Relaxed structures from a DFT study of W on Pb's site in PbS (Fm-3m)

They can include metastable forms and reference structures, such as a clean host or a free molecule. Learned potentials proposed many of the starting structures, and made any amorphous part.

A periodic cell (Pb26S27W, charge +4), relaxed in r2SCAN+rVV10:
54
Lattice="8.9129 0 -8.9129 0 8.9129 -8.9129 8.9129 8.9129 0" pbc="T T T"
S 8.894 8.908 -15.381
S 11.89 11.869 -14.859
S 14.894 14.871 -14.904
Pb 8.915 5.947 -14.834
Pb 8.911 11.872 -14.84
Pb 14.837 11.92 -14.839
Pb 11.918 14.821 -14.829
S 8.89 5.941 -11.885
S 5.943 8.906 -11.895
Pb 8.933 8.919 -11.887
S 11.881 8.914 -11.881
S 8.898 11.882 -11.876
Pb 11.904 11.918 -11.906
S 14.859 11.859 -11.887
Pb 14.832 14.817 -11.914
S 11.842 14.871 -11.853
S 8.914 2.396 -8.922
Pb 2.997 5.947 -8.918
S 5.951 5.938 -8.942
S 11.875 5.941 -8.902
Pb 8.922 5.973 -8.91
Pb 14.843 5.952 -8.909
S 2.456 8.908 -8.939
Pb 5.934 8.918 -8.901
S 8.916 8.915 -8.916
Pb 11.891 8.915 -8.932
S 15.378 8.916 -8.901
Pb 2.992 11.873 -8.922
S 5.959 11.884 -8.935
Pb 8.913 11.86 -8.918
S 11.878 11.882 -8.896
Pb 14.83 11.881 -8.918
S 8.917 15.425 -8.919
S 5.987 2.954 -5.985
S 8.932 5.941 -5.963
S 2.969 5.966 -5.953
S 5.948 8.914 -5.955
S 8.938 11.884 -5.96
Pb 2.999 3.009 -5.921
Pb 5.925 5.909 -5.925
Pb 2.98 8.913 -5.939
Pb 8.902 8.914 -5.937
S 11.889 8.918 -5.947
Pb 14.826 8.911 -5.916
Pb 3.003 0 -3.004
Pb 5.919 3.006 -3.001
Pb 2.993 5.912 -2.991
S 5.941 5.955 -2.979
Pb 8.925 5.957 -2.987
Pb 5.936 8.916 -2.982
Pb 8.917 11.879 -3.001
S 2.935 2.955 -2.935
S 8.936 8.917 -2.462
W 8.908 8.909 -0.002

A periodic cell (Pb26S27W, charge +2, atomic moments summing to 1.7 μB), relaxed in r2SCAN+rVV10 with forces of up to 0.10 eV/Å left:
54
Lattice="8.9129 0 -8.9129 0 8.9129 -8.9129 8.9129 8.9129 0" pbc="T T T"
S 8.879 8.885 -15.362
S 11.867 11.855 -14.88
S 14.841 14.861 -14.917
Pb 5.953 8.926 -14.827
Pb 11.897 8.924 -14.849
Pb 14.88 11.917 -14.827
Pb 11.926 14.848 -14.821
Pb 5.979 5.935 -11.855
S 8.87 5.945 -11.909
Pb 3.007 8.927 -11.881
S 5.909 8.896 -11.922
Pb 8.959 8.95 -11.854
S 11.857 8.9 -11.909
Pb 14.885 8.927 -11.861
S 8.882 11.82 -11.887
S 14.83 11.837 -11.914
Pb 5.968 11.915 -11.866
Pb 11.92 11.917 -11.867
S 11.827 14.86 -11.903
Pb 8.947 2.995 -11.825
Pb 8.952 14.864 -11.83
S 5.923 5.944 -8.959
S 2.47 8.884 -8.952
S 8.875 15.246 -8.956
S 8.893 2.508 -8.94
Pb 6.008 2.993 -8.89
Pb 11.88 2.99 -8.895
S 11.813 5.941 -8.941
Pb 2.99 5.952 -8.885
Pb 8.958 6.017 -8.874
Pb 5.981 8.948 -8.879
S 8.921 8.927 -8.912
S 15.306 8.888 -8.92
Pb 11.898 8.95 -8.906
S 5.946 11.82 -8.948
S 11.826 11.82 -8.925
Pb 8.95 11.967 -8.883
Pb 6.002 14.864 -8.884
S 5.942 2.93 -5.993
Pb 8.941 2.991 -5.954
S 8.889 5.945 -6.018
S 2.933 5.958 -5.987
S 5.925 8.901 -5.973
S 11.868 8.914 -5.966
S 8.906 11.822 -6.006
Pb 3.01 3.016 -5.912
Pb 5.978 5.937 -5.912
Pb 0.038 5.953 -5.929
Pb 8.931 8.952 -5.934
S 2.926 2.93 -2.978
S 5.91 5.951 -3.009
Pb 3.009 5.938 -2.943
S 8.91 8.888 -2.527
W 8.896 8.894 -0.023

A periodic cell (Pb26S27W, charge +3, atomic moments summing to 0.9 μB), relaxed in r2SCAN+rVV10 with forces of up to 0.16 eV/Å left:
54
Lattice="8.9129 0 -8.9129 0 8.9129 -8.9129 8.9129 8.9129 0" pbc="T T T"
Pb 14.873 14.868 -17.813
S 8.907 8.92 -15.358
Pb 11.887 8.926 -14.855
S 11.898 11.878 -14.858
Pb 14.842 11.92 -14.85
S 14.881 14.876 -14.902
Pb 11.905 14.832 -14.846
S 8.891 5.972 -11.877
S 5.943 8.919 -11.896
Pb 8.929 8.915 -11.909
S 11.884 8.921 -11.882
S 8.904 11.875 -11.859
Pb 11.897 11.917 -11.911
S 14.857 11.866 -11.888
Pb 14.85 14.83 -11.903
Pb 8.93 14.873 -11.867
S 11.844 14.876 -11.868
S 8.922 2.481 -8.914
Pb 5.949 2.977 -8.918
S 5.958 5.968 -8.941
Pb 8.928 5.951 -8.907
S 11.857 5.962 -8.908
S 2.476 8.921 -8.929
Pb 5.925 8.92 -8.9
S 8.916 8.918 -8.917
Pb 11.905 8.908 -8.934
S 15.359 8.927 -8.914
S 5.972 11.88 -8.931
Pb 8.905 11.874 -8.922
S 11.874 11.874 -8.902
Pb 11.882 14.866 -8.926
S 8.91 15.368 -8.929
S 5.987 2.965 -5.978
Pb 8.911 2.97 -5.964
S 2.977 5.975 -5.952
S 8.93 5.97 -5.985
S 5.951 8.924 -5.96
S 8.938 11.867 -5.965
Pb 8.91 14.862 -5.951
Pb 5.926 0.002 -5.926
Pb 2.984 3.008 -5.931
Pb 5.944 5.929 -5.929
Pb 8.903 8.914 -5.924
S 11.889 8.924 -5.946
Pb 2.995 0.008 -2.998
Pb 0.006 2.976 -2.97
Pb 5.93 3.01 -2.99
Pb 2.99 5.927 -2.977
S 5.933 5.967 -2.989
Pb 5.946 8.924 -2.979
S 2.943 2.963 -2.938
S 8.931 8.926 -2.492
W 0.003 0.011 -0.009
Pb 2.964 2.975 -0.017

A periodic cell (Pb63S64W, charge +4), relaxed in r2SCAN+rVV10:
128
Lattice="-11.8838 0 11.8838 0 11.8838 11.8838 -11.8838 11.8838 0" pbc="T T T"
W 0 0.004 0.002
Pb -5.941 5.945 0.002
Pb -8.903 8.908 0.007
S -11.876 11.883 2.43
Pb -2.97 0.001 2.973
Pb -5.936 2.992 2.991
S -2.963 2.965 2.964
Pb -8.895 5.948 2.991
S -5.94 5.943 2.967
Pb -2.988 5.943 2.989
Pb -11.878 8.906 2.981
S -8.921 8.919 2.963
Pb -5.947 8.901 2.99
Pb -8.9 11.883 2.983
Pb -5.941 0.003 5.943
Pb -8.895 2.993 5.949
S -5.941 2.964 5.943
Pb -2.989 2.992 5.936
Pb -11.882 5.945 5.943
S -8.917 5.943 5.945
Pb -5.942 5.945 5.944
S -2.963 5.944 5.943
S -11.883 8.926 5.899
Pb -8.895 8.901 5.938
S -5.94 8.919 5.944
Pb -2.986 8.902 5.949
S -14.849 11.886 5.898
S -8.93 11.886 5.899
Pb -5.941 11.887 5.944
S -11.884 14.846 5.899
Pb -11.884 11.883 6.034
Pb -8.914 0.002 8.916
Pb -11.887 2.978 8.91
S -8.92 2.965 8.922
Pb -5.948 2.993 8.895
S -11.883 5.896 8.931
Pb -8.895 5.943 8.897
S -5.941 5.944 8.92
Pb -2.988 5.949 8.897
S -14.843 8.925 8.926
Pb -11.885 8.878 8.88
S -8.922 8.925 8.925
Pb -5.936 8.902 8.898
S -2.96 8.92 8.925
Pb -0.003 8.91 8.908
S -17.869 11.885 8.92
Pb -14.892 11.885 8.876
S -11.876 11.886 8.876
Pb -8.876 11.886 8.88
S -5.896 11.886 8.932
S -14.843 14.846 8.925
S -8.923 14.845 8.925
Pb -11.885 14.895 8.881
S -11.883 17.874 8.931
S -11.885 2.431 11.885
Pb -14.859 2.98 11.882
Pb -8.91 2.975 11.887
S -14.838 5.895 11.886
S -8.926 5.896 11.886
Pb -5.94 5.945 11.885
Pb -11.883 6.035 11.885
S -17.869 8.926 11.885
Pb -14.89 8.875 11.883
S -11.885 8.874 11.885
Pb -8.876 8.877 11.888
S -5.896 8.924 11.887
Pb -2.976 8.908 11.882
S -21.336 11.883 11.893
Pb -17.736 11.884 11.885
S -14.893 11.883 11.892
Pb -11.882 11.887 11.886
S -8.873 11.887 11.879
Pb -6.033 11.883 11.886
S -2.427 11.885 11.878
S -17.87 14.846 11.884
S -5.896 14.844 11.886
Pb -14.887 14.894 11.883
S -11.882 14.895 11.885
Pb -8.879 14.894 11.887
Pb -11.884 17.731 11.886
S -14.839 17.875 11.885
S -8.929 17.874 11.885
S -11.882 21.341 11.886
S -11.883 5.895 14.841
S -14.843 8.925 14.846
S -8.923 8.925 14.846
S -17.87 11.885 14.839
S -20.806 14.85 14.846
S -14.844 14.845 14.846
S -8.923 14.845 14.845
S -11.883 17.875 14.84
S -14.846 20.805 14.848
Pb -11.881 2.978 14.859
Pb -11.88 8.875 14.894
Pb -14.89 11.886 14.892
S -11.89 11.885 14.894
Pb -8.874 11.884 14.894
S -5.896 11.885 14.851
Pb -17.829 14.869 14.876
Pb -11.881 14.893 14.888
Pb -20.777 17.822 14.875
S -17.824 17.827 14.851
Pb -14.87 17.826 14.873
Pb -17.818 20.777 14.872
Pb -11.883 11.883 17.738
Pb -11.882 5.945 17.828
Pb -20.776 14.87 17.824
S -17.825 14.852 17.827
Pb -14.874 14.869 17.831
S -20.802 17.827 17.828
Pb -17.825 17.823 17.828
S -14.848 17.827 17.827
Pb -20.78 20.777 17.834
S -17.824 20.807 17.828
Pb -14.868 20.779 17.822
S -11.881 8.925 17.871
S -14.837 11.885 17.872
S -8.917 11.884 17.871
S -11.882 14.845 17.872
Pb -14.865 11.885 20.785
Pb -17.821 14.87 20.777
S -14.845 14.851 20.808
Pb -20.778 17.826 20.781
S -17.825 17.827 20.804
Pb -14.871 17.823 20.781
S -20.804 20.805 20.807
Pb -17.829 20.778 20.783
S -11.891 11.884 21.338

A periodic cell (Pb63S64W, charge +2, atomic moments summing to 1.7 μB), relaxed in r2SCAN+rVV10:
128
Lattice="-11.8838 0 11.8838 0 11.8838 11.8838 -11.8838 11.8838 0" pbc="T T T"
Pb -8.921 8.94 0.022
S -11.864 11.898 2.496
Pb -5.913 2.999 2.997
S -2.943 2.974 2.984
Pb -8.883 5.962 3
S -5.919 5.957 2.988
Pb -2.954 5.955 2.999
Pb -11.859 8.941 2.961
S -8.896 8.936 2.987
Pb -5.925 8.918 2.998
Pb -14.815 11.901 2.973
S -14.821 11.899 5.924
S -8.906 11.9 5.92
S -11.862 14.855 5.949
Pb -8.886 2.999 5.97
S -5.92 2.983 5.962
Pb -2.953 2.999 5.954
Pb -11.861 5.957 5.964
S -8.894 5.957 5.963
Pb -5.919 5.96 5.964
S -2.944 5.956 5.962
Pb -14.838 8.916 5.955
S -11.862 8.943 5.951
Pb -8.885 8.918 5.957
S -5.92 8.933 5.962
Pb -2.954 8.916 5.968
Pb -17.803 11.898 5.963
Pb -11.862 11.902 6.048
S -8.897 2.976 8.939
Pb -5.928 2.999 8.93
Pb -14.839 5.953 8.927
Pb -8.883 5.955 8.929
S -5.92 5.956 8.938
Pb -17.81 8.917 8.927
S -14.831 8.937 8.936
Pb -11.861 8.893 8.904
S -8.892 8.935 8.935
Pb -5.914 8.916 8.929
S -2.943 8.939 8.941
S -17.841 11.899 8.945
Pb -14.868 11.9 8.898
S -11.863 11.899 8.892
Pb -8.857 11.9 8.899
S -5.885 11.899 8.948
S -14.832 14.863 8.933
Pb -11.862 14.909 8.9
S -8.892 14.864 8.932
Pb -14.841 17.845 8.925
Pb -11.862 2.973 8.966
S -11.861 5.939 8.951
Pb -20.792 11.899 8.951
S -11.861 17.857 8.951
Pb -11.862 20.825 8.967
S -11.863 2.556 11.903
Pb -14.801 2.973 11.904
S -14.816 5.939 11.905
S -8.906 5.938 11.905
Pb -17.802 5.957 11.905
Pb -11.859 6.042 11.906
S -17.815 8.943 11.904
Pb -14.862 8.893 11.905
S -11.863 8.893 11.904
Pb -8.859 8.891 11.906
S -5.912 8.943 11.905
W -23.746 11.899 11.904
S -21.268 11.898 11.902
Pb -17.717 11.902 11.904
S -14.875 11.898 11.903
Pb -11.861 11.902 11.905
S -8.851 11.899 11.901
Pb -6.004 11.901 11.907
S -2.46 11.898 11.902
Pb -20.804 14.857 11.906
S -17.816 14.855 11.904
Pb -14.866 14.909 11.904
S -11.863 14.902 11.903
Pb -8.856 14.91 11.905
S -5.911 14.854 11.905
Pb -17.804 17.84 11.905
Pb -11.86 17.764 11.905
S -14.816 17.856 11.905
S -8.906 17.857 11.905
Pb -14.799 20.826 11.903
S -11.861 21.236 11.905
Pb -23.745 14.858 14.845
S -11.861 5.939 14.86
S -14.832 8.934 14.875
Pb -11.86 8.892 14.907
S -8.892 8.933 14.875
Pb -20.792 11.899 14.858
S -17.844 11.9 14.86
Pb -14.866 11.9 14.909
S -11.864 11.898 14.914
Pb -8.851 11.899 14.914
S -5.887 11.899 14.863
S -20.781 14.859 14.868
Pb -17.81 14.882 14.878
S -14.833 14.863 14.873
Pb -11.862 14.91 14.91
S -8.892 14.862 14.873
Pb -20.766 17.836 14.883
S -17.803 17.841 14.872
Pb -14.838 17.845 14.884
S -11.861 17.857 14.86
Pb -17.795 20.8 14.884
S -14.826 20.822 14.869
Pb -17.804 11.898 17.846
Pb -11.859 11.901 17.762
Pb -20.771 14.881 17.84
S -17.804 14.865 17.846
Pb -23.745 17.84 17.846
S -20.778 17.841 17.846
Pb -17.801 17.842 17.848
S -14.828 17.842 17.847
S -17.803 20.815 17.846
S -11.861 8.943 17.855
S -14.818 11.899 17.882
S -8.903 11.899 17.881
Pb -14.835 14.883 17.852
S -11.861 14.854 17.856
Pb -20.766 20.801 17.855
Pb -14.814 11.899 20.835
Pb -17.798 14.883 20.815
S -14.827 14.862 20.822
Pb -20.765 17.844 20.812
S -17.803 17.841 20.822
S -20.781 20.824 20.825
S -11.864 11.897 21.307

A periodic cell (Pb63S64W, charge +3, atomic moments summing to 0.9 μB), relaxed in r2SCAN+rVV10:
128
Lattice="-11.8838 0 11.8838 0 11.8838 11.8838 -11.8838 11.8838 0" pbc="T T T"
Pb -5.941 5.94 0.001
W -11.883 11.882 0.001
S -11.883 11.882 2.483
Pb -5.934 2.978 2.987
S -2.959 2.962 2.959
Pb -8.899 5.95 2.985
S -5.941 5.941 2.965
Pb -2.984 5.931 2.985
Pb -11.881 8.928 2.981
S -8.923 8.917 2.961
Pb -5.948 8.903 2.988
Pb -14.843 11.883 2.961
Pb -8.923 11.881 2.96
Pb -11.882 14.835 2.979
Pb -8.897 2.978 5.95
S -5.942 2.963 5.942
Pb -2.986 2.977 5.934
Pb -11.883 5.94 5.943
S -8.918 5.941 5.943
Pb -5.942 5.941 5.942
S -2.964 5.941 5.943
S -11.884 8.924 5.895
Pb -8.897 8.904 5.937
S -5.941 8.917 5.943
Pb -2.986 8.904 5.949
Pb -17.825 11.882 5.943
S -14.84 11.882 5.924
S -8.93 11.882 5.922
Pb -5.941 11.882 5.943
S -11.884 14.84 5.895
Pb -11.883 17.824 5.943
Pb -11.885 11.882 6.032
Pb -8.924 0 8.925
S -8.925 2.963 8.924
Pb -5.95 2.978 8.898
S -11.883 5.9 8.928
Pb -8.899 5.932 8.901
S -5.941 5.941 8.919
Pb -2.984 5.951 8.901
S -14.845 8.913 8.923
Pb -11.883 8.873 8.875
S -8.919 8.912 8.921
Pb -5.935 8.905 8.898
S -2.959 8.918 8.926
S -17.844 11.882 8.928
Pb -14.893 11.882 8.875
S -11.881 11.883 8.877
Pb -8.871 11.883 8.873
S -5.921 11.883 8.931
Pb -2.96 11.883 8.925
S -14.846 14.853 8.921
Pb -11.883 14.893 8.873
S -8.919 14.853 8.92
S -11.883 17.865 8.929
S -11.885 2.412 11.883
S -14.84 5.9 11.885
S -8.927 5.9 11.885
Pb -11.883 6.026 11.884
Pb -20.788 8.928 11.887
S -17.873 8.925 11.884
Pb -14.894 8.872 11.885
S -11.884 8.863 11.884
Pb -8.873 8.873 11.886
S -5.894 8.925 11.886
Pb -2.976 8.93 11.883
S -21.284 11.882 11.884
Pb -17.736 11.883 11.883
S -14.891 11.882 11.887
Pb -11.883 11.882 11.885
S -8.876 11.883 11.883
Pb -6.031 11.883 11.886
S -2.482 11.883 11.884
Pb -20.79 14.834 11.886
S -17.873 14.84 11.883
S -5.894 14.84 11.885
Pb -2.979 14.837 11.883
Pb -14.894 14.892 11.885
S -11.882 14.901 11.884
Pb -8.872 14.892 11.883
Pb -11.883 17.738 11.885
Pb -17.825 17.824 11.885
S -14.839 17.866 11.884
S -8.927 17.865 11.885
S -11.882 21.353 11.886
S -11.883 5.9 14.841
S -14.847 8.912 14.849
S -8.92 8.912 14.848
S -17.845 11.881 14.838
S -5.923 11.883 14.841
S -20.807 14.847 14.844
S -14.847 14.852 14.848
S -8.921 14.852 14.846
S -11.882 17.865 14.841
S -14.842 20.801 14.845
Pb -11.882 8.872 14.896
Pb -14.895 11.883 14.897
S -11.885 11.883 14.892
Pb -8.874 11.881 14.894
Pb -17.83 14.86 14.87
Pb -11.884 14.891 14.895
Pb -20.782 17.816 14.869
S -17.825 17.823 14.851
Pb -14.866 17.831 14.868
Pb -17.818 20.787 14.872
Pb -11.882 11.883 17.737
S -14.837 11.882 17.846
S -8.926 11.882 17.845
S -17.825 14.847 17.826
Pb -20.781 14.86 17.822
Pb -14.869 14.86 17.831
S -20.802 17.823 17.827
Pb -17.824 17.824 17.828
S -14.847 17.823 17.826
Pb -20.779 20.787 17.834
S -17.824 20.801 17.827
Pb -14.87 20.787 17.821
S -11.882 8.925 17.873
S -11.882 14.84 17.873
Pb -11.885 8.93 20.791
S -14.844 14.849 20.808
Pb -11.885 14.837 20.789
Pb -17.821 14.861 20.782
Pb -20.783 17.832 20.785
S -17.825 17.823 20.805
Pb -14.867 17.817 20.785
S -20.807 20.802 20.81
Pb -17.83 20.787 20.782
S -11.884 11.883 21.285

A periodic cell (Pb26S27W, charge +4), relaxed in r2SCAN+rVV10 with forces of up to 0.12 eV/Å left:
54
Lattice="8.9129 0 -8.9129 0 8.9129 -8.9129 8.9129 8.9129 0" pbc="T T T"
S 8.895 8.861 -15.445
Pb 11.863 8.933 -14.86
S 11.87 11.884 -14.858
S 14.866 14.871 -14.883
Pb 14.823 11.92 -14.829
Pb 11.9 14.835 -14.819
Pb 8.888 5.89 -14.735
S 8.881 5.907 -11.898
S 5.919 8.912 -11.874
S 11.855 8.916 -11.881
Pb 14.849 8.929 -11.875
Pb 8.923 8.99 -11.855
S 8.883 11.874 -11.863
Pb 11.895 11.925 -11.903
S 14.839 11.869 -11.88
Pb 14.809 14.832 -11.909
S 11.836 14.874 -11.857
Pb 8.912 2.997 -11.844
Pb 5.971 2.992 -8.904
S 8.894 3.013 -8.915
Pb 11.836 2.996 -8.916
Pb 8.896 5.803 -8.905
Pb 3.078 5.891 -8.92
S 5.915 5.899 -8.927
S 11.886 5.903 -8.898
Pb 14.725 5.891 -8.904
S 2.366 8.869 -8.928
S 15.439 8.867 -8.892
Pb 5.948 8.986 -8.892
Pb 11.856 8.984 -8.924
S 8.902 9.097 -8.906
S 5.937 11.875 -8.924
Pb 8.894 11.933 -8.907
S 11.843 11.882 -8.896
S 8.908 15.271 -8.912
W 8.904 17.467 -8.91
S 5.955 2.963 -5.964
Pb 8.895 3.001 -5.975
S 2.952 5.976 -5.95
Pb 8.87 8.985 -5.952
S 8.915 11.867 -5.966
Pb 5.895 0.029 -5.901
Pb 2.983 3.015 -5.91
Pb 5.907 5.92 -5.915
S 8.914 5.9 -5.927
S 5.944 8.916 -5.938
S 11.885 8.924 -5.945
Pb 8.912 5.895 -3.091
Pb 2.994 0.03 -3.006
Pb 5.91 3.014 -2.985
Pb 2.984 5.917 -2.993
S 5.929 5.961 -2.968
S 2.93 2.961 -2.944
S 8.909 8.868 -2.377

A periodic cell (Pb26S27W, charge +2, net moment 2 μB), relaxed in HSE06:
54
Lattice="8.9129 0 -8.9129 0 8.9129 -8.9129 8.9129 8.9129 0" pbc="T T T"
S 8.882 8.888 -15.375
Pb 8.942 11.895 -14.871
S 11.862 11.855 -14.885
S 14.838 14.86 -14.919
Pb 5.955 8.927 -14.83
Pb 14.879 11.917 -14.825
Pb 11.929 14.844 -14.819
S 8.87 5.951 -11.906
Pb 3.005 8.927 -11.88
S 5.911 8.901 -11.92
S 11.848 8.903 -11.901
Pb 14.889 8.928 -11.859
S 8.88 11.817 -11.882
S 14.827 11.839 -11.917
Pb 5.973 11.917 -11.861
Pb 11.922 11.917 -11.869
S 11.825 14.86 -11.906
Pb 8.95 2.988 -11.817
Pb 5.985 5.936 -11.849
Pb 8.959 8.944 -11.844
Pb 8.956 14.871 -11.818
S 5.926 5.95 -8.96
S 2.456 8.887 -8.95
S 8.875 15.276 -8.956
S 8.891 2.489 -8.942
Pb 6.016 2.987 -8.886
Pb 11.877 2.982 -8.894
S 11.8 5.949 -8.942
Pb 2.988 5.958 -8.884
Pb 8.962 6.011 -8.871
Pb 5.991 8.943 -8.878
S 8.924 8.929 -8.91
Pb 11.882 8.945 -8.905
S 15.325 8.89 -8.92
S 5.951 11.817 -8.949
S 11.817 11.818 -8.927
Pb 8.954 11.949 -8.879
Pb 6.014 14.87 -8.88
S 5.939 2.935 -5.995
S 2.932 5.957 -5.988
S 8.888 5.951 -6.031
S 5.932 8.904 -5.982
Pb 8.931 8.946 -5.952
S 11.865 8.913 -5.969
S 8.904 11.82 -6.016
Pb 3.013 3.014 -5.908
Pb 5.979 5.939 -5.909
Pb 0.038 5.959 -5.932
Pb 2.979 8.923 -5.942
S 2.924 2.934 -2.98
S 5.903 5.949 -3.014
Pb 3.012 5.939 -2.942
S 8.91 8.89 -2.508
W 8.894 8.893 -0.025

A periodic cell (Pb26S27W, charge +1, net moment 1 μB), relaxed in HSE06 with forces of up to 0.12 eV/Å left:
54
Lattice="8.9129 0 -8.9129 0 8.9129 -8.9129 8.9129 8.9129 0" pbc="T T T"
Pb 11.884 11.898 -17.804
S 8.868 8.886 -15.397
Pb 8.942 11.898 -14.865
S 11.871 11.876 -14.875
S 14.837 14.858 -14.918
Pb 5.966 8.927 -14.844
Pb 11.912 8.925 -14.835
Pb 14.883 11.925 -14.819
Pb 11.934 14.854 -14.812
S 8.867 5.935 -11.917
Pb 2.991 8.927 -11.867
S 5.904 8.895 -11.928
S 11.866 8.906 -11.931
Pb 14.888 8.933 -11.859
S 8.882 11.834 -11.9
S 14.828 11.844 -11.916
Pb 5.971 11.906 -11.865
Pb 11.928 11.925 -11.864
S 11.826 14.856 -11.909
Pb 8.946 2.987 -11.821
Pb 5.984 5.948 -11.85
Pb 8.961 8.943 -11.838
Pb 8.958 14.863 -11.81
S 5.917 5.936 -8.963
S 2.434 8.886 -8.964
S 8.874 15.297 -8.958
S 8.883 2.484 -8.949
Pb 6.011 2.986 -8.889
S 11.824 5.933 -8.936
Pb 2.978 5.956 -8.88
Pb 8.963 6 -8.87
Pb 5.995 8.942 -8.874
S 8.92 8.931 -8.913
Pb 11.882 8.949 -8.889
S 15.32 8.878 -8.935
S 5.933 11.832 -8.948
S 11.829 11.839 -8.92
Pb 8.955 11.916 -8.879
Pb 6.021 14.861 -8.877
S 5.943 2.943 -5.995
S 8.896 5.931 -6.008
S 2.936 5.955 -5.984
S 5.9 8.907 -5.965
Pb 8.945 8.949 -5.953
S 11.852 8.922 -5.979
S 8.913 11.839 -6.001
Pb 3.01 3.003 -5.913
Pb 5.99 5.935 -5.907
Pb 0.04 5.957 -5.943
S 2.923 2.943 -2.978
S 5.902 5.942 -3.015
Pb 3.015 5.936 -2.932
S 8.896 8.878 -2.511
W 8.891 8.898 -0.028

A periodic cell (Pb26S27W, charge +1, net moment 3 μB), relaxed in HSE06:
54
Lattice="8.9129 0 -8.9129 0 8.9129 -8.9129 8.9129 8.9129 0" pbc="T T T"
Pb 11.884 11.872 -17.793
S 8.896 8.893 -15.296
Pb 8.955 11.872 -14.865
S 11.86 11.876 -14.885
S 14.831 14.853 -14.927
Pb 8.962 5.983 -14.842
Pb 5.995 8.925 -14.845
Pb 11.906 8.925 -14.843
Pb 14.888 11.901 -14.825
Pb 11.939 14.866 -14.809
S 8.858 5.945 -11.911
S 5.913 8.898 -11.916
Pb 8.955 8.936 -11.871
S 11.801 8.904 -11.886
Pb 14.894 8.926 -11.854
S 8.866 11.823 -11.895
Pb 5.98 11.89 -11.855
Pb 11.923 11.902 -11.859
S 14.81 11.855 -11.933
S 11.817 14.853 -11.913
Pb 8.95 2.967 -11.805
Pb 5.989 5.961 -11.845
Pb 11.926 5.954 -11.845
Pb 2.991 8.925 -11.84
Pb 8.957 14.893 -11.802
S 5.922 5.945 -8.972
S 15.238 8.893 -8.961
S 5.937 11.822 -8.964
S 8.872 15.274 -8.96
S 8.883 2.517 -8.949
Pb 6.028 2.966 -8.885
S 11.798 5.949 -8.943
Pb 2.991 5.983 -8.872
Pb 8.971 6.02 -8.861
S 2.536 8.893 -8.936
Pb 5.965 8.935 -8.881
S 8.922 8.929 -8.912
Pb 11.941 8.938 -8.884
S 11.813 11.827 -8.931
Pb 8.967 11.897 -8.867
Pb 6.03 14.892 -8.878
S 5.932 2.944 -6.006
S 2.931 5.946 -5.987
S 8.888 5.949 -6.034
S 5.946 8.904 -6.028
S 11.832 8.915 -6.001
S 8.9 11.828 -6.018
Pb 3.019 2.987 -5.904
Pb 5.99 5.953 -5.909
Pb 8.951 8.938 -5.893
S 2.912 2.944 -2.987
S 5.888 5.932 -3.03
S 8.869 8.893 -2.595
W 8.899 8.903 -0.02

A periodic cell (Pb26S27W, charge +3, net moment 1 μB), relaxed in HSE06 with forces of up to 0.11 eV/Å left:
54
Lattice="8.9129 0 -8.9129 0 8.9129 -8.9129 8.9129 8.9129 0" pbc="T T T"
S 8.9 8.911 -15.356
Pb 11.877 8.91 -14.855
S 11.896 11.866 -14.86
S 14.888 14.873 -14.899
Pb 5.929 8.916 -14.827
Pb 14.844 11.91 -14.842
Pb 11.901 14.822 -14.842
S 8.887 5.969 -11.865
S 5.934 8.906 -11.897
Pb 8.931 8.914 -11.866
S 11.873 8.911 -11.877
S 8.893 11.848 -11.854
Pb 11.898 11.909 -11.908
S 14.853 11.853 -11.886
Pb 14.85 14.821 -11.899
Pb 8.928 14.859 -11.867
S 11.846 14.871 -11.861
S 8.912 2.448 -8.919
Pb 5.949 2.973 -8.903
S 5.958 5.947 -8.939
Pb 8.923 5.991 -8.912
S 11.866 5.955 -8.907
S 2.438 8.91 -8.934
Pb 5.98 8.916 -8.897
S 8.917 8.914 -8.919
Pb 11.853 8.912 -8.936
S 15.39 8.913 -8.906
Pb 8.915 11.838 -8.92
S 5.964 11.871 -8.933
S 11.87 11.876 -8.898
Pb 5.959 14.859 -8.899
Pb 11.883 14.851 -8.928
S 8.915 15.379 -8.923
S 5.982 2.955 -5.979
Pb 8.905 2.964 -5.965
S 2.976 5.97 -5.954
S 8.932 5.974 -5.987
S 5.955 8.913 -5.961
Pb 8.905 8.914 -5.969
S 8.942 11.856 -5.978
Pb 8.914 14.856 -5.957
Pb 2.986 3.007 -5.931
Pb 5.934 5.915 -5.924
S 11.896 8.919 -5.947
Pb 0.011 2.971 -2.964
Pb 5.932 3.005 -2.992
Pb 2.99 5.915 -2.992
S 5.931 5.958 -2.982
Pb 5.953 8.914 -2.978
Pb 11.905 8.913 -3.01
S 2.94 2.953 -2.941
S 8.927 8.912 -2.481
Pb 2.962 2.967 -0.024
W 8.914 8.913 -0.005

A periodic cell (Pb26S27W, charge +2, net moment 2 μB), relaxed in DD-RSH-CAM:
54
Lattice="8.9129 0 -8.9129 0 8.9129 -8.9129 8.9129 8.9129 0" pbc="T T T"
Pb 11.877 11.893 -17.806
S 8.881 8.89 -15.374
Pb 8.943 11.893 -14.871
S 11.862 11.855 -14.884
S 14.84 14.864 -14.92
Pb 5.955 8.926 -14.832
Pb 14.879 11.917 -14.826
Pb 11.929 14.845 -14.819
Pb 5.983 5.936 -11.851
S 8.87 5.954 -11.905
Pb 3.003 8.926 -11.879
S 5.912 8.902 -11.918
S 11.852 8.904 -11.902
Pb 14.889 8.927 -11.858
S 8.881 11.814 -11.881
S 14.828 11.838 -11.916
Pb 5.972 11.916 -11.862
Pb 11.922 11.917 -11.868
S 11.824 14.864 -11.904
Pb 8.948 2.987 -11.816
Pb 8.959 8.941 -11.85
Pb 8.954 14.87 -11.818
S 5.927 5.953 -8.959
S 2.458 8.889 -8.952
S 8.876 15.28 -8.955
S 8.892 2.489 -8.941
Pb 6.016 2.985 -8.887
Pb 2.985 5.958 -8.885
Pb 8.959 6.009 -8.873
S 11.801 5.951 -8.941
Pb 5.986 8.94 -8.878
S 8.924 8.929 -8.91
Pb 11.888 8.941 -8.908
S 15.324 8.892 -8.917
S 5.952 11.814 -8.949
S 11.817 11.815 -8.926
Pb 8.952 11.955 -8.881
Pb 6.014 14.869 -8.881
S 5.941 2.931 -5.995
S 2.933 5.96 -5.987
S 8.889 5.953 -6.03
S 5.93 8.905 -5.979
S 11.864 8.914 -5.97
S 8.905 11.817 -6.015
Pb 3.013 3.012 -5.909
Pb 5.979 5.938 -5.91
Pb 0.038 5.959 -5.934
Pb 2.978 8.924 -5.945
Pb 8.928 8.942 -5.946
S 2.923 2.931 -2.978
S 5.904 5.952 -3.014
Pb 3.011 5.938 -2.942
S 8.913 8.891 -2.509
W 8.894 8.896 -0.025
